Calculated properties

At the HSE06 level, Sr2CdSb2 (strontium cadmium antimonide) (Cmc21) (-0.5% uniaxial strain along [001]) shows a lattice parameter a of 4.773 Å, a lattice constant b of 17.97 Å, a cell length c of 7.927 Å, a ρ of 5.190 g/cc, an average nearest-neighbor distance of 3.067 Å and a shortest Sb–neighbor distance in the first coordination shell of 2.872 Å.
According to r2SCAN+D3(BJ)-ATM, Rb2PdCdHgCl8 (Cm) has a formation enthalpy of -1.42 eV atom⁻¹.
At the PBEsol level, the Ag-Cu compound AgCu (Amm2) (remark: without LO-TO splitting) shows a highest Γ-point phonon frequency of 259 cm^-1.
At the HSE03 level, the Mo-W-Pt compound MoWPt8 (P4/m) shows a calculated band-gap energy of 0.00 eV.
According to HSE06+BSE, Na2TiF6 (sodium titanium fluoride) (P-62m) has a lowest direct exciton binding energy of 2.425 eV, an E_X (lowest bright state) of 3.755 eV and a 589 nm refractive index with excitonic contributions included of 1.784. When Na2TiF6 (hexagonal, P321) is measured, the refractive index is 1.419 (at 589 nm, in the basal plane).
According to PBEsol, InMgF3 (indium magnesium fluoride) (Pm-3m) has a mean atomic volume of 13.4 Å3/atom.
According to LDA, stannite-type Cu2CdSiTe4 has a calculated band-gap energy of 0.26 eV.
According to SevenNet-0 (machine-learned potential), RbYS2 (R3m) has a mean atomic volume of 28.0 Å3/atom. In the lab, RbYS2 (R-3m) shows a volume of 26.95 Å³/atom (302 K, diffraction).
At the r2SCAN level, Hg4SSeTe2 (P-42m) shows a ρ of 7.695 g/cc, an average nearest-neighbor distance of 2.676 Å, a lattice parameter a of 6.327 Å, a cell length c of 6.300 Å and a ⟨d_NN⟩ (Hg site, 4-fold coordination) of 2.738 Å.
At the PBEsol level, kesterite Cu2CdGeS4 shows a C33 of 105.1 GPa, a C44 of 40.85 GPa, a frequency of the highest optical mode at Γ in the computed cell of 350.8 cm^-1, a ν (Hill average) of 0.334, a longitudinal sound velocity v_l (polycrystalline) of 5.020 km s⁻¹ and a S-wave velocity of the polycrystalline material of 2.504 km s⁻¹.
At the HSE06 level, L12 Fe3Ga (+3% shear strain between [001] and [110]) shows a net magnetization of 2.09 Bohr magnetons per atom.
According to r2SCAN, cubic perovskite MgTlF3 (at 2 GPa) has a calculated min. direct gap of 4.681 eV.